Simulation summary

We ran r2SCAN meta-GGA on WSi3C4 (P3m1) (remark: doubtful: the average over energy may be far from the value at the Fermi level itself, and can even change the other way) and found that its density of states within about 0.4 eV of the Fermi level is 0.178 states/eV per atom.
We ran DFT (PBE) on monoclinic VTa$_{3}$Se$_{10}$ (Pm, no. 6) (pressure: 5 GPa) and found that its density of states within about 0.4 eV of the Fermi level is 0.443 states/eV per atom.
We ran DFT (PBEsol) on HfZrTi2Si8 (C222) (+1.2% shear strain between [100] and [001]) and found that its density of states within about 0.4 eV of the Fermi level is 0.342 states/eV per atom, its energy relative to the unstrained cell is 0.725 meV/atom and its shear stress is 1.297 GPa.
We ran LAK on orthorhombic TaZrC$_{2}$ (Pmm2, no. 25) ((001) in-plane biaxial strain of -0.75%) and found that its density of states within about 0.4 eV of the Fermi level is 0.244 states/eV per atom.
We ran DFT (PBEsol) on orthorhombic Al$_{12}$Mo$_{2}$NbTa (Pmmm, no. 47) (uniaxial [100] strain of -3.6%, laterally clamped) and found that its density of states within about 0.4 eV of the Fermi level is 0.363 states/eV per atom, its energy relative to the unstrained cell is 14.61 meV/atom and its uniaxial stress, positive in tension is -8.803 GPa.
We ran DFT (PBEsol) on trigonal V$_{2}$NbTa$_{3}$N$_{6}$ (P321, no. 150) (ε$_{biax}$ = +1.6% in the (0001) plane, all other strains zero) (remark: doubtful) and found that its density of states within about 0.4 eV of the Fermi level is 0.226 states/eV per atom.
We ran DFT (PBEsol) on orthorhombic Ir$_{2}$RuTiO$_{8}$ (Cmm2, no. 35) (uniaxial [010] strain of +1.6%, laterally clamped) and found that its density of states within about 0.4 eV of the Fermi level is 0.493 states/eV per atom.
When hexagonal Mo$_{3}$NbN$_{4}$ (P$\bar{6}$m2, no. 187) (ordering with P$\bar{6}$m2 symmetry, 6% of pairs unlike) is calculated with r2SCAN meta-GGA, the density of states within about 0.4 eV of the Fermi level is 0.424 states/eV per atom and the energy relative to the P-3m1 order is -0.515 meV/atom.
When hexagonal InTaScC (P$\bar{6}$m2, no. 187) (ordering with P$\bar{6}$m2 symmetry, 33% of pairs unlike) is calculated with RPBE, the density of states within about 0.4 eV of the Fermi level is 0.366 states/eV per atom.
When orthorhombic NiCoMn$_{2}$ (Pmmm, no. 47) (pressure: 12 GPa) is calculated with r2SCAN meta-GGA, the density of states within about 0.4 eV of the Fermi level is 0.871 states/eV per atom, the spin polarisation near the Fermi level is -42.32 % and the largest spin moment on one atom is 3.208 μB.
When tetragonal Al$_{2}$FeLa$_{3}$O$_{9}$ (P4/mmm, no. 123) ((001) in-plane biaxial strain of -1%) is calculated with DFT (PBEsol), the density of states within about 0.4 eV of the Fermi level is 0.172 states/eV per atom, the spin polarisation near the Fermi level is -55.26 %, the energy relative to the unstrained cell is 3.015 meV/atom and the mean in-plane stress, positive in tension is -4.357 GPa.
We ran DFT-LDA on cubic PdSe$_{2}$ ((110) in-plane biaxial strain of -0.75%) and found that its density of states within about 0.4 eV of the Fermi level is 0.578 states/eV per atom, its energy relative to the unstrained cell is 0.956 meV/atom and its mean in-plane stress, positive in tension is -0.993 GPa.
We ran WC on Cu4O3 (I41/amd) (-4.5% biaxial strain in the (001) plane, other dimensions held) and found that its density of states within about 0.4 eV of the Fermi level is 0.445 states/eV per atom, its spin polarisation near the Fermi level is 5.17 % and its largest spin moment on one atom is 0.188 μB. Measurements on unstrained Cu4O3 (I41/amd) find an ordered moment of 0.46 μB (single crystal, for Cu, single-crystal neutron diffraction).
We ran DFT (PBE) on orthorhombic MoW$_{2}$S$_{9}$ (Cmmm, no. 65) (pressure: 3 GPa) and found that its density of states within about 0.4 eV of the Fermi level is 0.627 states/eV per atom.
We ran PBE+rVV10L on orthorhombic Nb$_{4}$CN$_{3}$ (Cmm2, no. 35) and found that its density of states within about 0.4 eV of the Fermi level is 0.340 states/eV per atom.
We ran DFT (PBEsol) on HfTiV2O8 (Cmm2) (+1% biaxial strain in the (010) plane) and found that its density of states within about 0.4 eV of the Fermi level is 0.372 states/eV per atom, its spin polarisation near the Fermi level is 91.05 %, its largest spin moment on one atom is 1.033 μB, its energy relative to the unstrained cell is 3.616 meV/atom and its mean in-plane stress, positive in tension is 5.790 GPa.
We ran DFT-LDA on Ruddlesden–Popper V$_{2}$Sr$_{3}$O$_{7}$ and found that its density of states within about 0.4 eV of the Fermi level is 0.301 states/eV per atom.
We ran PBE+D3(BJ) on trigonal ordered PtS$_{0.75}$Se$_{1.25}$ (P3m1, no. 156) ((0001) in-plane biaxial strain of -1.6%) and found that its density of states within about 0.4 eV of the Fermi level is 0.209 states/eV per atom, its energy relative to the unstrained cell is 6.298 meV/atom and its mean in-plane stress, positive in tension is -3.341 GPa.
When monoclinic NbZr$_{2}$CN$_{2}$ (Pm, no. 6) is calculated with DFT (PBEsol), the density of states within about 0.4 eV of the Fermi level is 0.511 states/eV per atom.
We ran r2SCAN meta-GGA on hexagonal V$_{3}$S$_{4}$ (P6$_{3}$/m, no. 176) (under uniaxial strain of +0.8% in the [11$\bar{2}$0] direction) and found that its density of states within about 0.4 eV of the Fermi level is 0.504 states/eV per atom, its energy relative to the unstrained cell is 0.364 meV/atom and its uniaxial stress, positive in tension is 0.871 GPa.
When monoclinic W$_{5}$TiN$_{6}$ (C2/m, no. 12) is calculated with DFT (PBEsol), the density of states within about 0.4 eV of the Fermi level is 0.416 states/eV per atom.
When Hf2SSeTe2 (P3m1) (P3m1 order with 20% unlike pairs) is calculated with optB88-vdW, the density of states within about 0.4 eV of the Fermi level is 0.205 states/eV per atom.
We ran r2SCAN meta-GGA on trigonal Co$_{5}$Ir$_{5}$Ru$_{2}$ (P3m1, no. 156) and found that its density of states within about 0.4 eV of the Fermi level is 0.984 states/eV per atom, its spin polarisation near the Fermi level is -7.01 % and its largest spin moment on one atom is 2.087 μB.
When Fe3Co3S8 (R-3m) (+1.5% biaxial strain in the (0001) plane) is calculated with DFT-LDA, the density of states within about 0.4 eV of the Fermi level is 0.905 states/eV per atom, the spin polarisation near the Fermi level is -31.16 % and the largest spin moment on one atom is 1.411 μB.
When hexagonal As (P6$_{3}$/mmc, no. 194) is calculated with r2SCAN+D3(BJ) (remark: doubtful), the density of states within about 0.4 eV of the Fermi level is 0.379 states/eV per atom.
When orthorhombic ordered PdGe$_{0.25}$Si$_{0.75}$ (Cmc2$_{1}$, no. 36) is calculated with AM05, the density of states within about 0.4 eV of the Fermi level is 0.271 states/eV per atom.
When tetragonal MoReO$_{6}$ (P4mm, no. 99) is calculated with DFT (PBE) (remark: doubtful), the density of states within about 0.4 eV of the Fermi level is 0.161 states/eV per atom.
When orthorhombic NbTiHf$_{2}$N$_{4}$ (Pmn2$_{1}$, no. 31) ((001) in-plane biaxial strain of -1%) is calculated with rSCAN, the density of states within about 0.4 eV of the Fermi level is 0.333 states/eV per atom, the energy relative to the unstrained cell is 4.691 meV/atom and the mean in-plane stress, positive in tension is -6.740 GPa.
When L10 NiMn (pressure: 9 GPa) is calculated with DFT (PBEsol) (remark: doubtful: the run may have ended in a false, metastable or unconverged electronic or spin state), the density of states within about 0.4 eV of the Fermi level is 0.952 states/eV per atom and the largest spin moment on one atom is 2.691 μB.
When tetragonal VTi$_{3}$O$_{8}$ (P$\bar{4}$m2, no. 115) is calculated with RPBE (remark: doubtful), the density of states within about 0.4 eV of the Fermi level is 0.238 states/eV per atom and the spin polarisation near the Fermi level is 94.31 %.
When orthorhombic Sn$_{4}$CuAg$_{11}$ (Fmm2, no. 42) ((010) in-plane biaxial strain of +3%) is calculated with PBE+D3(BJ), the density of states within about 0.4 eV of the Fermi level is 0.267 states/eV per atom.
When tetragonal Fe$_{5}$B$_{2}$Si (I4/mcm, no. 140) (under uniaxial strain of +1.5% in the [001] direction) is calculated with revTPSS, the density of states within about 0.4 eV of the Fermi level is 0.730 states/eV per atom, the spin polarisation near the Fermi level is -38.44 % and the largest spin moment on one atom is 2.225 μB.